Calculated properties

At the DFT-HSE06 level, a sheet of ZrSeTe (remark: doubtful: this k-mesh is coarse for a metal) shows a work function of 4.75 eV.

According to DFT-PBEsol, barium hafnium zirconium oxide (Ba2HfZrO6) (Fm-3m) (cell parameters taken from Ba2ZrTiO6) (remark: without LO-TO splitting) has a highest zone-center phonon frequency of 897 cm⁻¹.

According to DFT-PBE, intermetallic NiAuCo2In2 (P3m1) has a density of states within about 0.2 eV of the Fermi level of 0.793 states/eV per atom, a spin polarisation near the Fermi level of -40.54 % and a largest spin moment on one atom of 0.946 μB.

According to MACE-MPA-0 (machine-learned potential), intermetallic AgNi2Sn (Pmm2) has a formation energy of 0.01 eV per atom.

According to HSE06@PBE, rubidium gold selenide (RbAuSe) (Cmcm) (biaxial ε_∥ = +2.4%, (100) plane) has a computed smallest direct gap of 2.821 eV.

At the MACE-MPA-0 (machine-learned potential) level, L10 CoPt (P4/mmm) shows a volume of 13.5 Å³ per atom. Measurements on it find a volume of 13.34 Å³/atom (diffraction).

According to DFT-PBE, Ge3Si (P2/m) has a volume of 22.9 Å³ per atom.

At the DFT-PBE level, rock-salt CdTe (Fm-3m) shows a bulk modulus of 47 GPa. When CdTe (Fm-3m) is measured, the bulk modulus is 68.7 GPa (6-coordinate, high-pressure phase).